Computed values

Q: What does GGA-PBEsol give for Li2PbGeSe4 (I-42m)?
A: The a-axis lattice constant is 6.847 Å and the lattice constant c is 7.900 Å.

When bulk Ni3In (P63/mmc) is measured, the band gap is 0 eV (a metal, no gap).
Task: estimate the r²SCAN result for the (10-10) surface plane of hexagonal Ni<sub>3</sub>In (9.1 Å thin film).
Answer: theoretical band-gap energy 0.00 eV